At the HSE06 level, Mg₂Cu₄SiGeS₈ (Amm2, orthorhombic) shows a lattice parameter a of 7.669 angstrom, a length of lattice vector b of 7.665 angstrom, a lattice constant c of 10.41 angstrom, a density of 3.583 g/cm³, a mean nearest-neighbour distance of 2.248 angstrom and a mean nearest-neighbour (NN) distance of sulfur for a coordination number of 4 of 2.321 angstrom. At the r2SCAN level, phosphorus replacing antimony in PtBa₆Sb₂ (P31m, trigonal) (1 out of 6) shows a lattice parameter a of 9.048 angstrom, a lattice constant c of 4.965 angstrom, a mean dopant–neighbour distance over the 9 closest atoms of 3.518 angstrom and a per-atom volume change ΔV/V_0 of -2.073 %. According to r²SCAN+rVV10, gallium replacing germanium in GeI₂ (P6₃mc, hexagonal) (1 out of 8) has a lattice parameter a of 4.212 angstrom, a lattice constant c of 13.82 angstrom, a mean dopant–neighbour distance over the 6 closest atoms of 2.975 angstrom and a per-atom volume change ΔV/V_0 of -0.444 %. According to r2SCAN, Zr3In2Al (P4/mmm) has a lattice parameter a of 3.110 angstrom, a lattice constant c of 13.05 angstrom, a density of 6.974 g/cm³, a mean nearest-neighbour distance of 3.041 angstrom and a mean nearest-neighbour (NN) distance of aluminum for a coordination number of 12 of 3.018 angstrom. Experiment gives AlLiSi2O6 (C2/c) a = 9.474, b = 8.39, c = 5.219 Å (powder, 295 K, X-ray diffraction, on the paper's own axes) and a density of 3.18 g/cm³ (spodumene, single crystal). At the HSE06 level, spodumene (AlLiSi₂O₆) shows a lattice parameter a of 9.521 angstrom, a length of lattice vector b of 8.386 angstrom, a lattice constant c of 5.222 angstrom, a density of 3.167 g/cm³, a mean nearest-neighbour distance of 1.677 angstrom and a lattice parameter β (conventional cell) of 110.6 degrees. At the r2SCAN level, niobium replacing scandium (8-fold site) in InZn₂Sc₃ (P4/mmm, tetragonal) (1 out of 12) shows a lattice parameter a of 3.341 angstrom, a lattice constant c of 10.44 angstrom, a mean dopant–neighbour distance over the 8 closest atoms of 2.808 angstrom and a per-atom volume change ΔV/V_0 of -1.536 %. At the r2SCAN level, bismuth replacing lead in Pb₂SrTe₃ (C2/m, monoclinic) (1 out of 10) shows a lattice parameter a of 8.120 angstrom, a length of lattice vector b of 13.98 angstrom, a lattice constant c of 4.654 angstrom, a mean dopant–neighbour distance over the 6 closest atoms of 3.248 angstrom and a per-atom volume change ΔV/V_0 of 0.032 %. According to r2SCAN, InBaAs (Pnma, orthorhombic) has a lattice parameter a of 7.944 angstrom, a length of lattice vector b of 5.066 angstrom, a lattice constant c of 9.619 angstrom, a density of 5.612 g/cm³, a mean nearest-neighbour distance of 2.896 angstrom and a minimum interatomic distance of 2.707 angstrom. At the r2SCAN level, bismuth replacing vanadium in V₂HfSr₃O₉ (P3̄m1, trigonal) (1 out of 4) shows a lattice parameter a of 5.627 angstrom, a lattice constant c of 7.295 angstrom, a mean dopant–neighbour distance over the 6 closest atoms of 2.338 angstrom and a per-atom volume change ΔV/V_0 of 9.927 %. When Pt3Co (Pm-3m) is measured, a = 3.831 Å (Cu3Au (L1_2) type, ordered at 700 C). According to PBEsol, L12 Pt₃Co has a lattice parameter a of 3.831 angstrom. At the r2SCAN level, tungsten replacing titanium (7-fold site) in NiPdTi₂Si₄ (Pm, monoclinic) (1 out of 8) shows a lattice parameter a of 4.980 angstrom, a length of lattice vector b of 3.829 angstrom, a lattice constant c of 5.715 angstrom, a mean dopant–neighbour distance over the 7 closest atoms of 2.638 angstrom and a per-atom volume change ΔV/V_0 of -0.140 %. According to r²SCAN+D3(BJ), Pt₄TiS₃Se₇ (P3m1, trigonal) has a lattice parameter a of 3.643 angstrom and a lattice constant c of 27.08 angstrom. According to r2SCAN, magnesium replacing titanium in AuTi₃C (Pm3̄m, cubic) (1 out of 21) has a lattice parameter a of 4.167 angstrom, a mean dopant–neighbour distance over the 2 closest atoms of 2.121 angstrom and a per-atom volume change ΔV/V_0 of 0.289 %. At the PBEsol level, Te substituting for Se (next to 2 Hf and 1 V) in a sheet of HfVS2Se2 (1 in 12) shows a lattice parameter a of 3.461 angstrom, a length of lattice vector b of 6.004 angstrom, a distance between the outermost atomic planes of 3.365 angstrom, a mean dopant–neighbour distance over the 3 closest atoms of 2.828 angstrom and a per-atom area change ΔA/A_0 of 0.415 %. According to r2SCAN, Pb₃ZnLa₅ (P6₃/mcm, hexagonal) has a lattice parameter a of 9.824 angstrom, a lattice constant c of 6.983 angstrom, a density of 7.861 g/cm³, a mean nearest-neighbour distance of 3.274 angstrom and a mean nearest-neighbour (NN) distance of zinc for a coordination number of 8 of 3.228 angstrom. At the r2SCAN level, Ti substituting for Al in Sr3Al2P4 (C2/c) (12.5% Ti) shows a lattice parameter a of 13.19 angstrom, a length of lattice vector b of 10.20 angstrom, a lattice constant c of 6.707 angstrom, a mean dopant–neighbour distance over the 4 closest atoms of 2.436 angstrom and a per-atom volume change ΔV/V_0 of 0.506 %. According to r2SCAN, cadmium replacing copper in chalcopyrite GaCuTe₂ (1 out of 10) has a lattice parameter a of 6.080 angstrom, a lattice constant c of 12.14 angstrom, a mean dopant–neighbour distance over the 4 closest atoms of 2.809 angstrom and a per-atom volume change ΔV/V_0 of 2.662 %. As measured, Ti (P6/mmm) has a = 4.625, c = 2.813 Å (ω). As measured, Ti (α, P63/mmc) has a density of 4.506 g/cm³. At the r2SCAN level, Ti (P6/mmm) shows a lattice parameter a of 4.570 angstrom, a lattice constant c of 2.825 angstrom, a density of 4.667 g/cm³, a mean nearest-neighbour distance of 2.701 angstrom and a mean nearest-neighbour (NN) distance of titanium for a coordination number of 11 of 2.898 angstrom. According to PBEsol, iridium replacing ruthenium (site 1 of 2) in Al₄NiCoRu₂ (P4/mmm, tetragonal) (1 out of 8) has a lattice parameter a of 4.120 angstrom, a lattice constant c of 5.827 angstrom, a mean dopant–neighbour distance over the 8 closest atoms of 2.558 angstrom and a per-atom volume change ΔV/V_0 of 0.198 %. At the r2SCAN level, ZnMoZrHf (P4mm, tetragonal) shows a lattice parameter a of 3.390 angstrom and a lattice constant c of 6.407 angstrom. According to r²SCAN+D3(BJ), bismuth replacing niobium in MoWNb₂Se₈ (P6̄m2, hexagonal) (1 out of 6) has a lattice parameter a of 3.418 angstrom, a lattice constant c of 25.91 angstrom, a mean dopant–neighbour distance over the 6 closest atoms of 2.836 angstrom and a per-atom volume change ΔV/V_0 of 2.759 %. According to PBEsol, cinnabar-type HgSe (P3221) has a lattice parameter a of 4.260 angstrom and a lattice constant c of 9.694 angstrom. According to r2SCAN, sulfur replacing chlorine in TaFr₂Cl₆ (Fm3̄m, cubic) (1 out of 24) has a lattice parameter a of 10.57 angstrom, a mean nearest-neighbor distance d_NN of the dopant site of 2.207 angstrom and a per-atom volume change ΔV/V_0 of 0.463 %. At the r2SCAN level, Cd substituting for Pt in PtIn2 (Fm-3m) (1 in 8) shows a lattice parameter a of 6.457 angstrom, a mean dopant–neighbour distance over the 8 closest atoms of 2.914 angstrom and a per-atom volume change ΔV/V_0 of 2.190 %.